Computed values

Calculations on HfZn2SiO6 in R3 with vdW-DF yield an effective mass of electrons of 0.36 mₑ.
With DFT-r2SCAN, we obtain for TiAlPbLaO6 in P42/mmc (-1% (001) biaxial strain) a calculated lowest direct bandgap of 2.579 eV.
With DFT-r2SCAN, we obtain for TaWNb2P4 in Amm2 a density of states within about 0.2 eV of the Fermi energy of 0.304 states/eV per atom.
Calculations on tantalum phosphide (TaP) in P63mc with LAK yield a calculated E_gap of 0.0 eV. When TaP (I41md) is measured, the band gap is 0 eV (metallic, no gap).
Calculations on indium gallium aluminum nitride (InGaAl2N4) in P3m1 with DFT-PBE yield a length of lattice vector a of 3.251 Å, a lattice parameter c of 10.66 Å, a calculated density of 5.010 g/cm^3 and an average distance from each atom to its closest neighbor of 1.943 Å.
Calculations on alpha-Ga2O3 ([0001] axis strained uniaxially by -1%) with PW91 yield a calculated E_gap of 2.8 eV. When unstrained Ga2O3 (α, corundum, R-3c) is measured, the band gap is 5.1 eV.
With DFT-HSE06, we obtain for an ultrathin sheet of manganese chloride (MnCl3) a maximum local spin moment of 3.924 Bohr magnetons.
With DFT-PBEsol, we obtain for Sn3GeO8 in I-42m (+2.4% biaxial strain in the (001) plane) a length of lattice vector a of 5.072 Å, a lattice parameter c of 10.41 Å, a calculated density of 6.903 g/cm^3, an average distance from each atom to its closest neighbor of 1.963 Å, a minimum first-shell distance around O of 1.806 Å and a maximum distance from O to its first-shell neighbors of 2.189 Å.
Calculations on cubic TiSrO3 in Pm-3m (+2% (110) biaxial strain) with GW (G₀W₀@PBE) yield a calculated E_gap of 3.0 eV. Experiment gives unstrained TiSrO3 (cubic perovskite, Pm-3m) a band gap of 3.2 eV.
Calculations on scandium zinc aluminum oxide (ScZnAlO4) in R3m (+1% (0001) biaxial strain) with DFT-PBEsol yield a calculated E_gap of 3.2 eV.
With PET-OMat-S (machine-learned potential), we obtain for Hf2Zr3Al intermetallic in R32 an atomic volume of 22 Å³/atom.
Calculations on cubic InP in F-43m (ε_biax = +1% in the (001) plane, all other strains zero) with PBEsol+D3(BJ) yield a calculated E_gap of 0.6 eV. Experimentally, unstrained InP (sphalerite, F-43m) has a band gap of 1.35 eV (at Γ).
With DFT-r2SCAN, we obtain for AlScSi2O7 in C2 an effective mass of electrons of 2.16 mₑ.
Calculations on strontium silver copper oxide (Sr4AgCuO8) in C2/m (-4.5% (001) biaxial strain) with DFT-PBE yield a length of lattice vector a of 12.46 Å, a b lattice parameter of 3.842 Å, a lattice parameter c of 8.163 Å, a calculated density of 5.736 g/cm^3, an average distance from each atom to its closest neighbor of 2.064 Å and a minimum first-shell distance around O of 1.908 Å.
Calculations on Pt2AgCu5 intermetallic in Cmmm (+0.75% (010) biaxial strain) with DFT-PBE yield an atomic volume of 14 Å³/atom.
Calculations on Ti3ZrSi3Ge in Pm with r2SCAN+SOC (remark: doubtful: it includes the strain energy of another functional's geometry) yield a formation energy from the elements of -0.8 eV/atom.
With DFT-r2SCAN, we obtain for tantalum niobium nitride (Ta3Nb5N8) in P3m1 (-3% (0001) biaxial strain) a length of lattice vector a of 2.860 Å, a lattice parameter c of 23.32 Å, a calculated density of 11.26 g/cm^3, an average distance from each atom to its closest neighbor of 2.199 Å, a minimum first-shell distance around Nb of 2.200 Å and a maximum distance from Nb to its first-shell neighbors of 2.209 Å.
With DFT-PBEsol, we obtain for NaRbH2O2 in Pm (uniaxial strain ∥ [001]: -3%, transverse dimensions constant) a strain energy Es of 1.877 meV/atom and a uniaxial stress σ (positive in tension) of -1.073 GPa.
Calculations on strontium hafnium titanium oxide (Sr2HfTiO6) in Amm2 (ε_biax = +3% in the (100) plane, all other strains zero) with MACE-MPA-0 (machine-learned potential) yield a strain energy Es of 19.17 meV/atom and a mean biaxial stress (tension positive) of 6.851 GPa.
Calculations on TaSrP2Cl in Ima2 with PET-OMAD-S (machine-learned potential) yield a formation energy from the elements of -1.0 eV/atom.
With DFT-HSE06, we obtain for Al5P3Sb2 in R3m a calculated lowest direct bandgap of 1.230 eV.
Calculations on Sc2H3Br3 in R32 with PBE+D3(BJ) yield an atomic volume of 16 Å³/atom.
Calculations on Ga4SeS3 in P3m1 with PBE0@PBE yield a calculated E_gap of 2.8 eV.
Calculations on TiFe3Co2 intermetallic in Cmmm (-1% (010) biaxial strain) with DFT-PBE (remark: doubtful) yield a density of states within about 0.2 eV of the Fermi energy of 0.765 states/eV per atom, a spin polarization ratio near the Fermi energy of -43.95 %, a maximum local spin moment of 2.416 Bohr magnetons, a strain energy Es of 2.648 meV/atom and a mean biaxial stress (tension positive) of -3.275 GPa.
Calculations on bcc Au with PBE+D3(BJ)+SOC (remark: doubtful: it includes the strain energy of another functional's geometry) yield an energy relative to fcc of 27.71 meV/atom.
Calculations on ZnSiN2 in P3m1 (-1% uniaxial strain along [0001]) with WC yield a strain energy Es of 1.311 meV/atom and a uniaxial stress σ (positive in tension) of -3.702 GPa.
Calculations on titanium carbide (Ti4C3) in R-3m (+3% (10-10) biaxial strain) with PET-OMAD-S (machine-learned potential) yield a strain energy Es of 11.71 meV/atom and a mean biaxial stress (tension positive) of 4.719 GPa.
With GFN1-xTB (tight binding), we obtain for B2NAs in P-4m2 (+1% biaxial strain in the (110) plane) a strain energy Es of 2.596 meV/atom and a mean biaxial stress (tension positive) of 4.293 GPa.
With DFT-r2SCAN, we obtain for thulium nickel phosphide (TmNiP) in F-43m an atomic volume of 17 Å³/atom.
With DFT-r2SCAN, we obtain for lanthanum lutetium aluminum oxide (LaLuAl2O6) in R32 a calculated lowest direct bandgap of 5.532 eV.
With DFT (LDA), we obtain for Sn3GeS2Se6 in P-3m1 an atomic volume of 23 Å³/atom.
Calculations on MnSr3O4F in Cc with DFT-r2SCAN yield a calculated lowest unoccupied minus highest occupied band energy on the Brillouin-zone sampling grid (can exceed the band gap, 0 if smaller than 0.1 eV) of 1.23 eV.